DFT results

Y2ScGaN4 (R-3m) by SevenNet-0+D3(BJ) (machine-learned potential) => volume 12.4 Å³/atom
monoclinic Co2SbAsS2 (P2_1, monoclinic), (001) in-plane biaxial strain of -0.8% by PBE => volume 15.4 Å³/atom
rock-salt InSb (Fm-3m, cubic) by PBEsol (remark: without LO-TO splitting) => top optical phonon 110 cm-1; vs expt.: InSb (zinc blende, F-43m): highest zone-centre phonon 180 cm⁻¹ (Raman spectroscopy)
monoclinic Na2VF6 (C2/m, monoclinic) by r2SCAN (remark: doubtful) => mean electron mass 7.57 m_e
orthorhombic AgCuAl2 (Pmmm, orthorhombic), same cell size and shape as AgCuIn2 by PBE => density of states within about 0.2 eV of the Fermi level 0.362 states/eV per atom, mean Fermi velocity 9.084 10⁵ m/s
tetragonal GdFeCoGe2 (I-4m2, tetragonal) by PBEsol => energy of formation -0.62 eV/atom
trigonal InGa3Te2Se2 (P3m1, trigonal), (0001) in-plane biaxial strain of -4.5% by PBE+D3(BJ) => volume 26.5 Å³/atom
CdZn3Se2Te2 (Pm) by MACE-MPA-0 (machine-learned potential) => volume 28.1 Å³/atom
tetragonal VRh2Sn (I4/mmm, tetragonal), (001) in-plane biaxial strain of +1% by PBEsol => density of states within about 0.2 eV of the Fermi level 0.852 states/eV per atom, mean Fermi velocity 2.238 10⁵ m/s, spin polarisation near the Fermi level 67.33 %, largest spin moment on one atom 1.104 μB, energy relative to the unstrained cell 2.523 meV/atom, mean in-plane stress, positive in tension 2.720 GPa
alpha-Sn (Fd-3m), +0.75% biaxial strain in the (001) plane by GFN1-xTB (tight binding) => energy relative to the unstrained cell 0.710 meV/atom, mean in-plane stress, positive in tension 0.433 GPa
InP, +3.6% shear deformation between [110] and [001] by r2SCAN (remark: without LO-TO splitting) => top optical phonon 299 cm-1; vs expt.: unstrained InP (zinc blende (B3), F-43m): highest zone-centre phonon 306.9 cm⁻¹ (confocal micro-Raman)
hexagonal Au4In (P-6m2, hexagonal) by PBEsol => volume 18.0 Å³/atom
BaCaHf2O6 (Fm-3m) by PBEsol+U => calculated smallest direct gap 3.614 eV
rhombohedral Lu2ScAlO6 (R-3, rhombohedral), R-3-type order, 64% pairs of dissimilar atoms by PBEsol => energy relative to the R-3 order with 73% unlike pairs 39.30 meV/atom
orthorhombic GaVS4 (Cmmm, orthorhombic), under 12 GPa by PBEsol (remark: doubtful) => shortest distance from Ga to its first shell of neighbours 2.272 Å
4H-SnS2 by PBE+D3(BJ) => volume 22.6 Å³/atom
cubic perovskite KNiF3 (Pm-3m, cubic) by PBEsol (remark: not the ground state) => calculated band gap 0.54 eV; vs expt.: band gap 6.2 eV (cubic perovskite, approximate value)
cubic KHgCl3 (Pm-3m, cubic), under 1 GPa by PBE => density of states within about 0.2 eV of the Fermi level 0.077 states/eV per atom
cubic Mg3CuO4 (Pm-3m, cubic), same cell size and shape as Mg3CdO4 by r2SCAN => net moment 0.03 μB/atom
monoclinic NbTaV2O8 (Pm, monoclinic) by revPBE => net moment 0.33 μB/atom
monoclinic Al2B4N5P (Cm, monoclinic) by r2SCAN+rVV10 => density of states within about 0.4 eV of the Fermi level 0.080 states/eV per atom
MoReS4 (P-6m2) by PET-OMat-S (machine-learned potential) (remark: doubtful: it includes the strain energy of another functional's geometry) => energy of formation -0.56 eV/atom
monoclinic Pb5Se3Te2 (C2/m, monoclinic), (0001) in-plane biaxial strain of -2.4% by r2SCAN0 => calculated band gap 1.23 eV
tetragonal In2AsSb (P-4m2, tetragonal) by PET-OMAD-S+D3(BJ) (machine-learned potential) => energy of formation -0.04 eV/atom
In2PSb (P3m1) by PBE => lattice constant a 4.440 Å, lattice constant c 7.332 Å, density 5.074 g/cm³, mean distance to the nearest neighbour 2.662 Å
monoclinic Zr3Nb2O10 (C2/m, monoclinic) by MACE-MPA-0 (machine-learned potential) => volume 11.1 Å³/atom
rhombohedral ZrTaSi2 (R-3m, rhombohedral) by PBE => density 7.458 g/cm³, mean distance to the nearest neighbour 2.611 Å, lattice constant a 3.729 Å, lattice constant c 18.22 Å, mean distance from the Si site to its 6 nearest neighbours 2.635 Å
trigonal CrMoN2 (P3m1, trigonal), (0001) in-plane biaxial strain of -1.5% by PBEsol => volume 8.7 Å³/atom
orthorhombic CdZnSSe (Pmc2_1, orthorhombic), uniaxial ε_[010] = +2.4%, ε⊥ = 0 by PBEsol => energy relative to the unstrained cell 3.453 meV/atom, uniaxial stress, positive in tension 2.205 GPa
tetragonal Li2Cu2MoS4 (I-42m, tetragonal) by PBE => energy of formation -0.53 eV/atom
orthorhombic SiGe (Pmma, orthorhombic), +5.4% shear deformation between [010] and [100] by PBE => lowest optical phonon at the zone centre (negative if imaginary) 98.67 cm⁻¹
orthorhombic K4Li2AsP (Amm2, orthorhombic) by PBE => lattice constant a 5.938 Å, lattice constant b 10.03 Å, lattice constant c 8.009 Å, density 1.923 g/cm³, mean distance to the nearest neighbour 2.898 Å, shortest distance from Li to its first shell of neighbours 2.397 Å